First-principles data

We ran r²SCAN+D3(BJ) on RuSe₂ in Pa3̄ and found that its mean atomic volume is 17.5 Å³/atom. Experimentally, it has a volume of 17.41 Å³/atom (diffraction).
We ran DFT-r2SCAN on Cu₂CoAl₂ in I4/mmm and found that its mean atomic volume is 12.8 Å³/atom.